Calculated properties

Compound; Symmetry; System; Theory; Remark; Result; experiment
RbK4CuAs2; R-3m; -; DFT-HSE06; -; enthalpy of formation -0.4 eV per atom; -
Be3SeTe2; Cc; -; DFT-r2SCAN; -; average distance from the Be site to its 4 nearest neighbors 2.384 angstrom; -
Co₂PtNi; #47; -; DFT-r2SCAN; -; mean atomic volume 12 Å³/atom; -
Ag₂InGaO₄; #164; -; SevenNet-0 (machine-learned potential); -; "elastic stiffness constant C44 10.00 GPa; Hill-averaged Poisson ratio 0.388"; -
V₂FeIr₉; #123; -; DFT-PBEsol; not the ground state; "transverse sound velocity vt of the polycrystalline aggregate 3.380 km/s; elastic Debye temperature θD 467.2 K"; -
zinc selenide; #186; ε_[112̄0] = -2.4%, uniaxial; DFT-PBEsol; -; mean atomic volume 22 Å³/atom; unstrained ZnSe (F-43m): volume = 22.55 Å³/atom (diffraction)
La₄SnPTe₂; #10; -; DFT-r2SCAN; -; enthalpy of formation -1.7 eV per atom; -
FeCd₂Al₃Ga₃; #189; -; DFT (LDA); doubtful: it includes the strain energy of another functional's geometry; enthalpy of formation 0.0 eV per atom; -
TiCuPd; #191; with the lattice vectors of TiCuAu; DFT-r2SCAN; -; "nearest-neighbor distance averaged over all atoms 2.552 angstrom; average distance from the Pd site to its 11 nearest neighbors 2.789 angstrom"; -
BaSrGe₄O₆; #38; -; optB88-vdW; -; CBM effective mass 0.34 m0; -
KMg₄Bi₃; #123; -; DFT-r2SCAN; -; enthalpy of formation -0.5 eV per atom; -
Ca₂HfGeO₆; #87; -; DFT (LDA); doubtful; hole conductivity effective mass (directional harmonic mean) 1.971 m0; -
LaYSiN2O2; P3m1; -; DFT (LDA); -; calculated minimum direct energy gap 1.169 eV; -
NaIn₃P₂Te₂; #115; with the lattice vectors of AgIn₃P₂Te₂; CAM-B3LYP; -; calculated band gap 4.3 eV; -
C₂₀H₁₀N₄O₂; #2; -; SevenNet-0 (machine-learned potential); doubtful: it includes the strain energy of another functional's geometry; enthalpy of formation -0.1 eV per atom; -
Pb₂Hg₃Te₅; #119; -; DFT-PBEsol; -; mean atomic volume 39 Å³/atom; -
Mg₃NbAu₄; #123; ε_biax = +1% in the (001) plane; DFT-r2SCAN; -; out-of-plane strain ε⊥ for the (001) orientation -1.403 %; -
AgBr₃; #166; -; TASK; -; calculated minimum direct energy gap 0.842 eV; -
CaCuO₂; #123; +1.8% shear, axes [001] and [100]; WC; -; "DOS near EF (about ±0.2 eV) 0.176 states/eV per atom; average Fermi velocity 6.687 10⁵ m/s; E(ε) − E(0) 0.464 meV per atom; τ 0.704 GPa"; -
K₂PbSnGeSe₄; #8; -; DFT-PBEsol; -; enthalpy of formation -0.7 eV per atom; -
TaMoAsP; Imm2; +1.5% uniaxial strain along [100]; MS-B86bl; -; "DOS near EF (about ±0.2 eV) 0.374 states/eV per atom; average Fermi velocity 4.907 10⁵ m/s"; -
Ag₂Li₂TiS₄; #121; ε_[001] = +2%, uniaxial; DFT-HSE06; -; "strong optical absorption onset E_onset at 10 μm⁻¹ 3.377 eV; R at 589 nm 16.96 %; real part of the complex refractive index at 589 nm 2.401; k (589 nm) 0.000; real part of the complex refractive index at 193 nm 1.386; k (193 nm) 0.888"; -
lithium metasilicate; #36; -; SevenNet-0+D3(BJ) (machine-learned potential); -; mean atomic volume 10 Å³/atom; volume = 9.83 Å³/atom (298 K, diffraction)
zinc-blende cadmium selenide; #216; -; rSCAN; doubtful: it includes the strain energy of another functional's geometry; E − E(NiAs-type) -144.3 meV per atom; -